Benchmark for NH4B6PO10(OH)4·H2O (P-1)

### Volume
| source | value | notes |
|---|---|---|
| r2SCAN+rVV10 | 9.09 Å³/atom | calculated |
| expt. | 9.69 Å³/atom | 295 K, diffraction |